AlScN2 (space group Cm, no. 8), ε_biax = -1.5% in the (010) plane, all other strains zero
functional: r²SCAN
remark: doubtful
effective mass of electrons: 1.27 m₀

CrTiCN (space group R3m, no. 160), in the TiWCN lattice
functional: r²SCAN
net spin moment: 0.66 μ_B/atom

14H-SiC (space group P3m1), -3% biaxial strain in the (10-10) plane
functional: GGA-PBEsol
remark: doubtful
strain energy per atom: 34.92 meV atom⁻¹

m-HfO2
functional: GGA-PBE
computed minimum vertical band gap: 4.035 eV
measured: smallest direct gap = 5.61 eV (monoclinic, powder, 300 K, diffuse reflectance)

PbGe3O8 (space group Cmmm, no. 65)
functional: revPBE
lowest zone-center optical phonon frequency (negative if imaginary): 60.99 1/cm

WNbTa2O8 (space group C2/m, no. 12), ε_biax = -2.4% in the (001) plane
functional: GGA-PBE
lattice parameter a: 9.718 angstrom
b-axis lattice constant: 5.561 angstrom
lattice parameter c: 5.115 angstrom
density: 9.211 g/cm3
average nearest-neighbor distance ⟨dNN⟩: 2.006 angstrom
shortest Nb–neighbor distance in the first coordination shell: 2.023 angstrom

delafossite CuScO2 (space group R-3m, no. 166)
functional: CHGNet 0.3.0 (machine-learned potential)
volume: 13.0 Å3/atom
measured: volume = 12.75 Å³/atom (diffraction)

W4S5Se3 (space group Cm), +3% biaxial strain in the (100) plane
functional: MACE-MPA-0+D3(BJ) (machine-learned potential)
volume: 19.8 Å3/atom

IrRu3O8 (space group C2/m, no. 12), ε_biax = +1.5% in the (001) plane
functional: r²SCAN
longest Ru bond length in the first coordination shell: 2.007 angstrom
out-of-plane strain normal to (001): -2.202 %

BiSbTe3, 2D sheet
functional: PBE0@PBE
remark: doubtful
CBM depth below vacuum: 3.83 eV

InAlMo6 (space group Pm-3, no. 200)
functional: GGA-PBEsol
density of states within about 0.2 eV of the Fermi energy: 0.510 states/eV per atom

BaMnPBi (space group I4/mmm, no. 139)
functional: GGA-PBEsol
highest spin moment of any atom: 3.295 μB

monoclinic NaOH (space group P21/m)
functional: r²SCAN
computed band gap: 3.69 eV

Ti2Ta2VZrC6 (space group P3m1, no. 156), ε_biax = -3% in the (0001) plane, all other strains zero
functional: GGA-PBE
remark: doubtful: it includes the strain energy of another functional's geometry
strain energy per atom: 77.16 meV atom⁻¹

AlGaN2 (space group P3m1, no. 156), P3m1-ordered, unlike-pair fraction 12%
functional: vdW-DF-cx
remark: doubtful: it includes the strain energy of another functional's geometry
configurational energy relative to the ordered P3m1 structure containing 25% unlike pairs: -1.143 meV atom⁻¹

SnSiO4 (space group Cmmm), +1% uniaxial strain along [100]
functional: GGA-PBE
remark: without LO-TO splitting
ω_max(Γ): 794 1/cm

SnLi2Sc2 (space group P4/mbm, no. 127)
functional: PET-OMat-S (machine-learned potential)
B0: 46 GPa

LaTi2AlO6 (space group Cm), on the lattice of LaTi2SbO6
functional: r²SCAN
density of states within about 0.2 eV of the Fermi energy: 0.214 states/eV per atom

Bi2S3, 2D sheet
functional: HSE
valence band maximum below the vacuum level: 6.84 eV

InGaSb2 (space group P3m1), -2% biaxial strain in the (10-10) plane
functional: PET-MAD-S 1.6 (machine-learned potential)
remark: without LO-TO splitting
ω_max(Γ): 215 1/cm

ZnMg3O4 (space group Pm-3m, no. 221)
functional: LAK
structural energy difference relative to the Pmmm form: 1.14 meV atom⁻¹

SiIn (space group Fm-3m, no. 225)
functional: GGA-PBE
density of states within about 0.2 eV of the Fermi energy: 0.508 states/eV per atom
⟨vF⟩: 11.97 10⁵ m/s
structural energy difference relative to the I-4m2 form: 6.82 meV atom⁻¹

Sb2Te3, sheet
functional: PBE+D3
effective mass of electrons: 0.10 m₀

MoWSTe3 (space group P3m1, no. 156), under uniaxial strain of +1% in the [1-100] direction
functional: rVV10
computed minimum vertical band gap: 0.627 eV

ZnSnMg6Se8 (space group C2/m, no. 12)
functional: GGA-PBE
remark: doubtful: the gap is so narrow that the bands may be inverted
effective mass of electrons: 0.28 m₀

SnZrSr2O6 (space group I4/m, no. 87)
functional: GGA-PBEsol
volume: 13.5 Å3/atom

γ-TiCu (space group P4/nmm), at 2 GPa
functional: GGA-PBEsol
density of states within about 0.2 eV of the Fermi energy: 0.608 states/eV per atom
⟨vF⟩: 3.766 10⁵ m/s

NiPt2Fe (space group P4/mmm, no. 123)
functional: GGA-PBE
lattice parameter a: 3.865 angstrom
lattice parameter c: 3.691 angstrom
density: 15.20 g/cm3
average nearest-neighbor distance ⟨dNN⟩: 2.672 angstrom
shortest Pt–neighbor distance in the first coordination shell: 2.672 angstrom
longest Pt bond length in the first coordination shell: 2.733 angstrom
measured: a = 3.871, c = 3.635 Å (ferronickelplatinum), density = 15.39 g/cm³ (ferronickelplatinum, calculated from X-ray cell)

La2ScAlO6 (space group I4/m)
functional: MACE-MPA-0 (machine-learned potential)
remark: without LO-TO splitting
ω_max(Γ): 697 1/cm

GaScYN3 (space group I4mm, no. 107), in the YScAlN3 lattice
functional: GGA-PBEsol
effective mass of electrons: 0.24 m₀

Bi2Mg2Ca (space group P-3m1, no. 164)
functional: GGA-PBE
remark: doubtful
computed band gap: 0.43 eV

GaSc3O6 (space group R3, no. 146), in the In3GaO6 lattice
functional: GGA-PBEsol
effective mass of electrons: 1.71 m₀